Crystal & Symmetry & System & measured & Method & Remark & Result \\
\hline
Ca2H2ClBr & P4mm & -1% biaxial strain in the (001) plane & - & r²SCAN+D3(BJ) & - & calculated band gap 4.40 eV \\
Al2O5Sn & No. 63 & (001) in-plane biaxial strain of +1.6% & - & PBE & - & calculated Eg (direct) 3.285 eV \\
CrPb2Se2Te & No. 156 & - & - & MACE-MPA-0 (machine-learned potential) & doubtful: it relaxed to a cell whose proportions differ from the given one's by over 8% & min. optical phonon freq. at Γ (imag. as negative) 42.96 cm⁻¹ \\
AuPt & No. 166 & - & - & r2SCAN & - & elastic tensor component C13 163.4 GPa; elastic tensor component C33 275.7 GPa; elastic tensor component C44 27.47 GPa; ν_VRH 0.395; longitudinal sound speed in the polycrystalline material 3.696 km s⁻¹; polycrystalline shear wave velocity 1.538 km s⁻¹ \\
CrCuSeTe & No. 156 & - & - & PW91 & doubtful: it includes the strain energy of another functional's geometry & ΔHf -0.17 eV per atom \\
O2Sn & No. 137 & - & O2Sn (rutile, P42/mnm): band gap = 3.8 eV (powder, UV-vis-NIR diffuse reflectance) & GW (G0W0 from PBE) & - & calculated band gap 2.00 eV \\
Fe3Pb & No. 225 & - & - & PBE & - & cell volume per atom 14.5 Å³/atom \\
zinc-blende SeZn & - & - & volume = 22.76 Å³/atom (diffraction) & PBE & - & cell volume per atom 23.8 Å³/atom \\